Computed values

When Mg$_5$Hg$_3$ in P6$_3$/mcm, hexagonal is calculated with r2SCAN, the density is 6.96 g/cm³, the energy above competing phases is -3 meV/atom, the cohesive energy is 1.47 eV/atom and the states at Fermi level is 0.26 per eV per atom.
Experimentally, Na3VO4 (cubic) has a density of 2.722 g/cm³. We ran r2SCAN on Na$_3$VO$_4$ in I-42m, tetragonal and found that its density is 2.61 g/cm³, its energy above competing phases is 22 meV/atom and its cohesive energy is 4.73 eV/atom.
We ran r2SCAN on Pt$_3$GaGe$_5$ in Imm2, orthorhombic and found that its bulk modulus is 130 GPa.
When a (121)-oriented LuYS$_3$ surface in Pnma, orthorhombic is calculated with r²SCAN+rVV10, the ionization potential is 6.08 eV.
We ran HSE06 on Mg$_2$Ga$_4$O$_2$S$_5$Cl$_2$ in P-3m1, trigonal and found that its theoretical least direct gap is 1.86 eV.
When the (0001) surface of LiHoS2 in R-3m is calculated with r2SCAN, the surface energy is 0.38 J/m².
We ran r2SCAN on NiV$_3$O$_9$ in P-1, triclinic and found that its volume is 14.2 Å³ per atom.
We ran r2SCAN on MnPdHg in P2$_1$/m, monoclinic and found that its volume is 17.9 Å³ per atom.
We ran r2SCAN on Ra4TiO6 in R-3c and found that its formation energy is -2.86 eV per atom.
When Ir$_2$SnB in P-62m, hexagonal is calculated with r2SCAN, the density is 14.21 g/cm³, the energy above competing phases is 48 meV/atom, the cohesive energy is 6.14 eV/atom and the states at Fermi level is 0.24 per eV per atom.
We ran r2SCAN on SnGe$_2$Si in I-42d, tetragonal and found that its volume is 24.6 Å³ per atom.
When a (11-20)-oriented SrLa$_7$Al$_8$O$_{24}$ surface in Pm-3m, cubic is calculated with r2SCAN, the surface energy is 1.62 J/m².
When GaAlTe$_2$ in R3m, rhombohedral is calculated with r²SCAN+rVV10, the formation energy is -0.44 eV per atom.
We ran r²SCAN+U+rVV10 on KNi$_2$CoO$_4$ in Cmmm, orthorhombic and found that its formation energy is -1.20 eV per atom.
We ran r2SCAN on Li7Ba6Cu3MgGe4Si2S24 in P1 and found that its shear modulus is 25 GPa and its Young's modulus is 63 GPa.
We ran r²SCAN+rVV10 on Y$_5$Ge$_4$Se$_{14}$ in C2/m, monoclinic and found that its formation energy is -1.24 eV per atom.
We ran r2SCAN on CsGaPo$_2$ in C2/c, monoclinic and found that its volume is 43.5 Å³ per atom.
When ZrW$_4$Cu in P4/nmm, tetragonal is calculated with r2SCAN, the volume is 16.2 Å³ per atom.
We ran r2SCAN on GeB$_2$O$_4$ in Pna2$_1$, orthorhombic and found that its formation energy is -2.16 eV per atom.
We ran r2SCAN on Zr$_4$CdAl$_3$C$_5$Bi$_2$ in P-6m2, hexagonal and found that its net magnetic moment is 0.00 μB per atom.
We ran HSE06 on Sc2Ga4O9 in C2/m and found that its volume is 11.4 Å³ per atom.
Experimentally, YSi2 (phase not stated) has a density of 4.35 g/cm³ (pycnometry). We ran r2SCAN on YSi$_2$ in Cmcm, orthorhombic and found that its density is 3.97 g/cm³, its energy above competing phases is 131 meV/atom, its cohesive energy is 5.00 eV/atom and its states at Fermi level is 0.44 per eV per atom.
We ran r2SCAN on TiRu2OsAl2 in P4/mmm and found that its net magnetic moment is 0.00 μB per atom.
When TmCuO$_2$ in P6$_3$/mmc, hexagonal is calculated with r2SCAN, the depth of the self-trapped hole's level is 0.68 eV and the hole self-trapping energy is 0.13 eV.
We ran r2SCAN on Cs2Ta3W3Te4S8 in Pmm2 and found that its density is 6.41 g/cm³, its energy above competing phases is 17 meV/atom, its cohesive energy is 5.06 eV/atom and its states at Fermi level is 0.36 per eV per atom.
When a (110)-oriented Fe$_5$SiB$_2$ surface in I4/mcm, tetragonal is calculated with r2SCAN, the surface energy is 2.43 J/m².
When MgZn$_5$O$_6$ in P31m, trigonal is calculated with r2SCAN, the volume is 11.8 Å³ per atom.
We ran r2SCAN on Nd$_6$CO$_7$ in P312, trigonal and found that its density is 6.69 g/cm³ and its energy above competing phases is 180 meV/atom.
When ZnBeS$_2$ in I-42d, tetragonal is calculated with r2SCAN (remark: no self-trapped carrier was found), the hole self-trapping energy is 0.00 eV.
When Ta$_8$W$_{11}$SnBi in P4mm, tetragonal is calculated with r2SCAN, the net magnetic moment is 0.00 μB per atom.
In experiments on TiO2 (P42/mnm), the volume is 10.41 Å³/atom (diffraction). We ran HSE06 on TiO$_2$(H) and found that its volume is 12.7 Å³ per atom.
When PtSiS in Pbca, orthorhombic is calculated with r²SCAN+rVV10, the bulk modulus is 152 GPa.